{"compound": "TiO2", "space_group": "C2, #5", "measured": "TiO2 (P42/mnm): volume 10.41 Å³/atom (diffraction)", "method": "LDA", "average volume per atom [A^3/atom]": 24.2}
{"compound": "AlHf2NbO8", "space_group": "I-4, #82", "method": "PET-OMat-S (machine-learned potential)", "average volume per atom [A^3/atom]": 10.8}
{"compound": "ordered Si1.5Ge0.5C", "space_group": "P3m1, #156", "method": "PBE", "average volume per atom [A^3/atom]": 13.3}
{"compound": "LiPt4PBi2", "space_group": "P4/mmm", "method": "PBEsol", "average volume per atom [A^3/atom]": 23.7}
{"compound": "Mo2CrN3", "space_group": "P-6m2, #187", "method": "r2SCAN", "average volume per atom [A^3/atom]": 9.5}
{"compound": "LaYTa2O8", "space_group": "P2, #3", "system": "biaxially strained by +2% in the (010) plane", "method": "MACE-MPA-0 (machine-learned potential)", "average volume per atom [A^3/atom]": 13.6}
{"compound": "Sr2TiMnO6", "space_group": "P4/mmm, #123", "system": "at p = 8 GPa", "method": "PBEsol", "remark": "not the ground state", "average volume per atom [A^3/atom]": 10.9}
{"compound": "Lu4AlNbO10", "space_group": "Cc, #9", "system": "biaxially strained by -2.4% in the (100) plane", "method": "SevenNet-l3i5 (machine-learned potential)", "average volume per atom [A^3/atom]": 13.8}
{"compound": "epsilon-Bi2O3", "space_group": "Pccn, #56", "measured": "volume 17.62 Å³/atom (293 K, diffraction)", "method": "PBEsol", "average volume per atom [A^3/atom]": 17.5}
{"compound": "2H-NbSe2", "space_group": "P63/mmc", "measured": "volume 21.44 Å³/atom (diffraction)", "method": "vdW-DF-C09", "average volume per atom [A^3/atom]": 21.9}
{"compound": "ordered Mg0.75Zn0.25Se", "space_group": "P-43m, #215", "method": "PET-OMat-S (machine-learned potential)", "average volume per atom [A^3/atom]": 26.1}
{"compound": "ordered Mg0.5Zn0.5O", "space_group": "P3m1, #156", "system": "biaxially strained by -2.4% in the (0001) plane", "method": "rigid-ion Morse (force field)", "average volume per atom [A^3/atom]": 11.5}
{"compound": "PtPdAu2", "space_group": "P2/m, #10", "system": "+1.5% axial strain in the [001] direction", "method": "PBE", "average volume per atom [A^3/atom]": 16.7}
{"compound": "Co3Ag3Sn2", "space_group": "R3m, #160", "method": "PBE", "average volume per atom [A^3/atom]": 16.7}
{"compound": "CaMgGeSe3", "space_group": "P-6, #174", "method": "PBE", "average volume per atom [A^3/atom]": 25.9}
{"compound": "ZrRuPtSi2", "space_group": "I-4m2", "method": "revPBE", "average volume per atom [A^3/atom]": 15.9}